{"compound": "MgO2Zn", "space_group": "#59", "system": "+2% biaxial strain in the (100) plane", "expt.": "MgO2Zn (alloy, P63mc): band gap = 4.5 eV (film)", "method": "MN12-SX", "calculated lowest direct band-gap energy E_dir [eV]": 4.595}
{"compound": "GeSi", "space_group": "#51", "expt.": "Si0.5Ge0.5 (alloy, amorphous): optical gap = 1.45 eV (film, hydrogenated a-Si,Ge:H, about 50 at.% Ge, glow discharge, Tauc plot)", "method": "r²SCAN", "calculated E_gap [eV]": 0.57}
{"compound": "HfTi4MoN6", "space_group": "P4/mmm", "method": "r²SCAN", "ΔH_f [eV per atom]": -1.62}
{"compound": "ThCr2Si2-type Co2LaP2", "expt.": "net moment = 0.184 μB/atom (at 2 K, from Arrott plots of the magnetisation, on a single crystal)", "method": "r²SCAN", "magnetic moment per atom [μ_B/atom]": 0.26}
{"compound": "As4Cd3HgSb4", "space_group": "#160", "method": "r2SCAN+D3(BJ)+SOC", "density of electronic states g(E) within roughly 0.4 eV on either side of the Fermi level [states/eV per atom]": 0.371}
{"compound": "B4P3Sb", "space_group": "#38", "method": "GFN1-xTB (tight binding)", "V/N [Å^3/atom]": 13.1}
{"compound": "Ba2MgRh", "space_group": "R3m", "method": "optB88-vdW", "V/N [Å^3/atom]": 38.1}
{"compound": "hcp gallium", "expt.": "Ga (Cmcm): volume = 18.63 Å³/atom (220 K, diffraction)", "method": "r2SCAN-L", "V/N [Å^3/atom]": 18.5}
{"compound": "MnAuNi", "space_group": "I4mm", "method": "SCAN", "remark": "not the ground state", "density of electronic states g(E) within roughly 0.2 eV on either side of the Fermi level [states/eV per atom]": 0.501, "average Fermi velocity [10⁵ m/s]": 4.730, "spin polarisation of the electronic states near the Fermi level [%]": -36.78, "maximum spin magnetic moment on a single atom [μ_B]": 3.878}
{"compound": "CdGaAlSe3Te", "space_group": "P1", "system": "on the lattice of CdInAlSe3Te", "method": "r2SCAN+rVV10+SOC", "calculated E_gap [eV]": 1.80}
{"compound": "Cu2GaIn", "space_group": "#123", "method": "vdW-DF-cx", "remark": "doubtful: it includes the strain energy of another functional's geometry", "ΔH_f [eV per atom]": 0.10}
{"compound": "Hf2Si (dihafnium silicide)", "space_group": "#194", "method": "r²SCAN", "ρ_ab (phonon-limited, 300 K) [μΩ·cm]": 48.03, "c-axis resistivity due to electron-phonon scattering at 300 K [μΩ·cm]": 19.89, "electron-phonon coupling parameter": 0.153, "mean free path of electrons at 300 K [nm]": 13.64}
{"compound": "rock salt hafnium nitride", "system": "+1.6% uniaxial strain along [111]", "expt.": "unstrained HfN (Fm-3m): volume = 11.53 Å³/atom (diffraction)", "method": "vdW-DF3-opt1", "V/N [Å^3/atom]": 11.5}
{"compound": "As3Ga2In4P3", "space_group": "#156", "system": "at 4 GPa", "method": "r²SCAN", "V/N [Å^3/atom]": 23.9}
{"compound": "AgCu7", "space_group": "P4/mmm", "method": "r2SCAN+rVV10", "density of electronic states g(E) within roughly 0.2 eV on either side of the Fermi level [states/eV per atom]": 0.283}
{"compound": "AgBaGa3", "space_group": "#107", "method": "PBEsol", "density of electronic states g(E) within roughly 0.2 eV on either side of the Fermi level [states/eV per atom]": 0.421, "polycrystalline shear modulus in the Voigt-Reuss-Hill approximation [GPa]": 27.99, "VRH Young's modulus [GPa]": 72.17, "C11 [GPa]": 91.28, "C12 [GPa]": 25.80, "C13 [GPa]": 49.14}